Computed values

At the RPBE level, BiSbTeSe2 [R3m] (remark: it relaxed far from the starting structure) shows an E_f of -0.27 eV per atom.
According to vdW-DF2, carlinite (thallous sulfide) (remark: it relaxed far from the starting structure) has a cell parameter a of 13.249 Å and a lattice constant c of 19.221 Å. Experiment gives it a = 12.12, c = 18.175 Å (X-ray diffraction).
At the vdW-DF3-opt2 level, rock-salt holmium mononitride (remark: 4f levels left out) shows a calculated band gap of 0.00 eV. When HoN (Fm-3m) is measured, the smallest direct gap is 1.48 eV (film, optical spectroscopy).
According to r2SCAN0, NaCl-type strontia has an isotropic modulus of rigidity of 62.2 GPa, an E_iso of 154 GPa, an isotropic Poisson's ratio of 0.239, a C11 of 191 GPa, a C12 of 52.0 GPa and a C13 of 52.0 GPa. Measurements on it find a shear modulus of 59 GPa (cubic, 293 K, polycrystal average from single-crystal data), a Young's modulus of 143 GPa (cubic, polycrystal, 293 K), a Poisson's ratio of 0.21, a C11 of 160.1 GPa (cubic, single crystal, 300 K) and a C12 of 46 GPa (298 K).